{"formula": "molybdenum trioxide", "case": "2D slab, biaxially strained in plane by +3%", "xc": "DFT-PBEsol", "hole effective mass (harmonic mean over directions) [m_e]": 1.292, "energy relative to the unstrained structure [meV atom⁻¹]": 13.95, "average in-plane stress (tensile positive) [N/m]": 4.074}
{"formula": "Mg3Y2As4", "sg": "P-43m", "case": "+0.75% biaxial strain in the (001) plane", "xc": "mBJ", "hole effective mass (harmonic mean over directions) [m_e]": 0.606}
{"formula": "3R-tungsten disulfide", "sg": "No. 160", "case": "under biaxial strain of -0.75% in the (0001) plane", "xc": "PBEsol+D3(BJ)", "hole effective mass (harmonic mean over directions) [m_e]": 0.567, "energy relative to the unstrained structure [meV atom⁻¹]": 1.914, "⟨σ_∥⟩ (tension positive) [GPa]": -2.519, "lab value": "WS2 (single layer, P63/mmc): hole mass 0.4 m_e (monolayer, film, 110 K, ARPES)"}
{"formula": "rhombohedral YKO₂", "sg": "No. 166", "case": "constrained to the KBiO₂ lattice", "xc": "DFT-PBEsol", "remark": "doubtful", "hole effective mass (harmonic mean over directions) [m_e]": 1.043}
{"formula": "CsCl-type cesium hydride", "sg": "No. 221", "case": "+1.5% shear, axes [110] and [001]", "xc": "DFT (LDA)", "remark": "doubtful", "hole effective mass (harmonic mean over directions) [m_e]": 0.350}
{"formula": "hexagonal MoW₃Te₈", "sg": "No. 187", "xc": "rev-vdW-DF2", "remark": "doubtful", "hole effective mass (harmonic mean over directions) [m_e]": 0.520}
{"formula": "monoclinic NbTaLi₂O₆", "sg": "No. 5", "case": "+1% strain applied along the [010] axis", "xc": "WC", "remark": "doubtful", "hole effective mass (harmonic mean over directions) [m_e]": 1.432}
{"formula": "KScSn2O6", "sg": "Pmm2", "case": "+1.5% biaxial strain in the (010) plane", "xc": "GLLB-SC", "remark": "doubtful", "hole effective mass (harmonic mean over directions) [m_e]": 2.478}
{"formula": "monoclinic AlGaInP₃", "sg": "No. 8", "case": "under an applied pressure of 2 GPa", "xc": "DFT-r2SCAN", "hole effective mass (harmonic mean over directions) [m_e]": 0.297}
{"formula": "tetragonal TiZrBa₂O₆", "sg": "No. 123", "case": "+4.5% strain applied along the [001] axis", "xc": "DFT (LDA)", "remark": "doubtful", "hole effective mass (harmonic mean over directions) [m_e]": 1.420}
{"formula": "rhombohedral GeSi₄", "sg": "No. 160", "case": "+2% strain applied along the [0001] axis", "xc": "DFT-PBEsol", "hole effective mass (harmonic mean over directions) [m_e]": 0.186, "energy relative to the unstrained structure [meV atom⁻¹]": 4.362, "uniaxial stress σ (positive in tension) [GPa]": 3.393}
{"formula": "monoclinic Ti₃HfSe₈", "sg": "No. 8", "xc": "GFN1-xTB (tight binding)", "remark": "doubtful: the gap is so narrow that the bands may be inverted", "hole effective mass (harmonic mean over directions) [m_e]": 0.237}
{"formula": "β-tridymite silica", "sg": "No. 194", "case": "under biaxial strain of -0.8% in the (10-10) plane", "xc": "GLLB-SC", "remark": "doubtful", "hole effective mass (harmonic mean over directions) [m_e]": 1.713}
{"formula": "monoclinic Ge₄SSe₃", "sg": "No. 6", "xc": "rev-vdW-DF2", "remark": "doubtful", "hole effective mass (harmonic mean over directions) [m_e]": 0.473}
{"formula": "orthorhombic strontium hafnate", "sg": "No. 74", "xc": "rev-vdW-DF2", "remark": "doubtful", "hole effective mass (harmonic mean over directions) [m_e]": 2.002}
{"formula": "monoclinic MoWCd₂O₈", "sg": "No. 3", "case": "uniaxial [001] strain of +2.4%, laterally clamped", "xc": "DFT-PBE", "remark": "doubtful", "hole effective mass (harmonic mean over directions) [m_e]": 1.979}
{"formula": "monoclinic zinc metasilicate", "sg": "No. 12", "case": "-2.25% strain applied along the [010] axis", "xc": "PW91", "remark": "doubtful", "hole effective mass (harmonic mean over directions) [m_e]": 1.106}
{"formula": "monoclinic titanium trisulfide", "sg": "No. 11", "case": "under biaxial strain of +1.5% in the (001) plane", "xc": "DFT (LDA)", "remark": "doubtful: the gap is so narrow that the bands may be inverted", "hole effective mass (harmonic mean over directions) [m_e]": 0.690, "lab value": "unstrained TiS3 (P21/m): hole mass 0.95 m_e (along b, nano-ARPES)"}
{"formula": "monoclinic TaY₂AsO₈", "sg": "No. 8", "case": "under biaxial strain of -3% in the (100) plane", "xc": "DFT-r2SCAN", "remark": "doubtful", "hole effective mass (harmonic mean over directions) [m_e]": 3.571}
{"formula": "HfGeO4", "sg": "R-3m", "case": "on the lattice of HfZrO4", "xc": "LAK", "hole effective mass (harmonic mean over directions) [m_e]": 1.021}
{"formula": "ferruccite (sodium tetrafluoroborate)", "sg": "No. 63", "xc": "DFT-PBE", "remark": "doubtful", "hole effective mass (harmonic mean over directions) [m_e]": 6.614}
{"formula": "orthorhombic Al₃PAs₂", "sg": "No. 36", "case": "+1.5% strain applied along the [010] axis", "xc": "RPBE", "hole effective mass (harmonic mean over directions) [m_e]": 0.359}
{"formula": "monoclinic PbGeSSe", "sg": "No. 6", "xc": "rev-vdW-DF2", "remark": "doubtful: the gap is so narrow that the bands may be inverted", "hole effective mass (harmonic mean over directions) [m_e]": 0.385}
{"formula": "monoclinic Ga₃ScMg₂O₈", "sg": "No. 8", "case": "under biaxial strain of -0.75% in the (001) plane", "xc": "DFT (LDA)", "remark": "doubtful", "hole effective mass (harmonic mean over directions) [m_e]": 1.107}